WO$_{3}$ (tungsten(VI) oxide) (Cmcm), ε_[100] = -2%, uniaxial by DFT-PBEsol -> calculated band gap E$_{g}$ 1.4 eV [lab value: unstrained WO3 (monoclinic, P21/c): band gap 2.61 eV (powder, UV-vis diffuse reflectance)]
PdN6H12O4 (C2/m) by HSEsol -> calculated band gap E$_{g}$ 1.5 eV